Computed values

Within PET-OMAD-S (machine-learned potential), NiAs-type SnCu is found to have an atomic volume of 18 Å³ per atom. Experimentally, SnCu (P63/mmc) has a volume of 19.33 Å³/atom (diffraction).